Computed values

| crystal | space group | case | functional | remark | result | observed |
|---|---|---|---|---|---|---|
| bismuth selenochloride | P3m1 | - | HSE06+D3 | without LO-TO splitting | ω_max(Γ) 197 cm⁻¹ | - |
| YSO | Cmce | - | HSE06 | - | lowest zone-centre optic mode frequency (negative when imaginary) 120.2 cm⁻¹ | - |
| CoCu4In | F-43m | - | LDA | not the ground state | average volume per atom 12 Å^3/atom | - |
| TiWSi | Pnma | - | PET-OMat-S (machine-learned potential) | without LO-TO splitting | ω_max(Γ) 444 cm⁻¹ | - |
| HfTiAu | P4/nmm | - | MACE-MPA-0 (machine-learned potential) | - | bulk elastic modulus 138 GPa | - |
| WAu4 | R-3m | - | PET-OMat-S (machine-learned potential) | - | single-crystal elastic constant C44 16.98 GPa; ν (Hill average) 0.462; polycrystalline longitudinal sound velocity 3.052 km/s; transverse sound velocity v_t of the polycrystalline aggregate 0.807 km/s; Debye temperature from elastic constants 105.8 K | - |
| Sr2SeS2 | C2/m | - | r²SCAN | - | average of the 9 shortest interatomic distances from the Sr site 3.217 Å | - |
| 3R-copper indium oxide | - | - | PBEsol+D3(BJ) | - | average volume per atom 13 Å^3/atom | volume 13.60 Å³/atom (diffraction) |
| HfSi3CGe3 | R3m | - | GFN1-xTB (tight binding) | - | lowest zone-centre optic mode frequency (negative when imaginary) 38.03 cm⁻¹ | - |
| Hg4Se3Te | P3m1 | - | PBEsol | - | ΔE_f -0.2 eV per atom | - |
| CN6O | Pnma | at 8 GPa | r2SCAN+D3(BJ)-ATM | - | average volume per atom 10 Å^3/atom | CN6O (Pnma) at ambient pressure: volume 13.58 Å³/atom (150 K, diffraction) |
| Ta2GeSi3 | P4mm | - | BEEF-vdW | - | average volume per atom 15 Å^3/atom | - |